Calculated properties

When monoclinic Zn2GaIn3O8 in Cm is calculated with DFT-LDA, the formation energy is -1.79 eV/atom. We ran GGA-PBEsol on a two-dimensional crystal of ZnSnCl6 and found that its E_vac − E_CBM is 4.77 eV. We ran r²SCAN on Hf2WSiO8 in I-4m2 (remark: doubtful: it includes the strain energy of another functional's geometry) and found that its formation energy is -2.95 eV/atom. When tetragonal CaRuO2Se in P4/mmm is calculated with PET-OMat-S (machine-learned potential), the mean atomic volume is 16.3 Å³ per atom. We ran GGA-PBE on tetragonal Co3Ni3Cd2C2 in P4mm (+1% isotropic strain within the (110) plane) and found that its out-of-plane strain ε_⊥ for the (110) orientation is -0.907 %. We ran GGA-PBE on baddeleyite-type HfO2 and found that its shortest Hf nearest-neighbour distance is 2.045 Å and its distance from hafnium to the furthest atom in its first coordination sphere is 2.256 Å. We ran GGA-PBEsol on orthorhombic SrPbTi2O6 in Amm2 (-3% isotropic strain within the (001) plane) and found that its mean atomic volume is 12.8 Å³ per atom. When hexagonal Re3N2S3 in P-62m is calculated with PET-OMAD-S (machine-learned potential), the stiffness matrix element C11 is 254.7 GPa, the stiffness matrix element C12 is 331.7 GPa, the stiffness matrix element C13 is 90.14 GPa, the stiffness matrix element C33 is 410.8 GPa and the stiffness matrix element C44 is 53.16 GPa. When 3R-TaS2 in R3m is calculated with PBE+D3(BJ), the DOS near E_F (about ±0.2 eV) is 0.729 states/eV per atom, the average band velocity magnitude at E_F is 2.785 10⁵ m/s, the G_H is 35.47 GPa, the Young's modulus (Voigt–Reuss–Hill average) is 88.37 GPa, the stiffness matrix element C11 is 205.6 GPa and the stiffness matrix element C12 is 66.88 GPa. When KB2C6 in Amm2 is calculated with GGA-PBE, the mean atomic volume is 14.0 Å³ per atom. When monoclinic ordered Sn0.5Ge0.4Si0.1 in Cm (uniaxially strained by +2% along [010]) is calculated with GGA-PBEsol, the mean atomic volume is 28.3 Å³ per atom. When Ga3AlSbPAs2 in Pm (-0.75% biaxial strain in the (001) plane) is calculated with GGA-PBEsol, the distance from aluminum to the furthest atom in its first coordination sphere is 2.486 Å and the out-of-plane strain ε_⊥ for the (001) orientation is 0.447 %. When tetragonal PbVO2S in P4/mmm is calculated with MACE-MPA-0 (machine-learned potential), the mean atomic volume is 16.0 Å³ per atom. When monoclinic FeCo2Pt in P2/m is calculated with EAM (force field), the bulk modulus K is 183 GPa. When cubic Pb2MgIrO6 in Fm-3m is calculated with MACE-MPA-0 (machine-learned potential), the mean atomic volume is 12.8 Å³ per atom. When rhombohedral InGa3AlSb5 in R3m is calculated with GGA-PBE (remark: without LO-TO splitting), the highest optical phonon frequency at Γ is 306 cm-1. We ran LAK on Pb2CaTa3O9 in P4/mmm and found that its DOS near E_F (about ±0.4 eV) is 0.362 states/eV per atom. When TaVO5 in I4mm is calculated with GGA-PBEsol, the lattice parameter a is 5.094 Å, the lattice parameter c is 9.160 Å, the D_calc is 4.358 g/cm³, the mean distance to the closest neighbouring atom is 1.799 Å, the shortest Ta nearest-neighbour distance is 1.877 Å and the distance from tantalum to the furthest atom in its first coordination sphere is 1.924 Å. We ran r²SCAN on monoclinic Li4Fe2OF8 in Cc and found that its net magnetic moment μ is 0.00 μB per atom. We ran GGA-PBE on orthorhombic PdPtTe2 in Pmmm (uniaxially strained by +1.5% along [001]) and found that its DOS near E_F (about ±0.2 eV) is 0.220 states/eV per atom, its average band velocity magnitude at E_F is 4.656 10⁵ m/s, its strain energy E_s is 1.363 meV/atom and its uniaxial stress (tension positive) is 0.923 GPa. When orthorhombic RuAsP in Pmn21 (uniaxially strained by -2.25% along [001]) is calculated with GGA-PBE, the mean atomic volume is 15.7 Å³ per atom. We ran GGA-PBE on MgCo7O8 in P3m1 (-0.75% uniaxial strain along [0001]) (remark: not the ground state) and found that its mean atomic volume is 11.8 Å³ per atom. We ran GGA-PBE on tetragonal Y2O3 in P-421c and found that its mean atomic volume is 18.1 Å³ per atom. Experiment gives Y2O3 (Ia-3) a volume of 14.91 Å³/atom (diffraction). When orthorhombic Zn2Cd4SeTe5 in Pmm2 (+1.6% isotropic strain within the (010) plane) is calculated with r²SCAN, the distance from cadmium to the furthest atom in its first coordination sphere is 2.845 Å and the out-of-plane strain ε_⊥ for the (010) orientation is -1.305 %.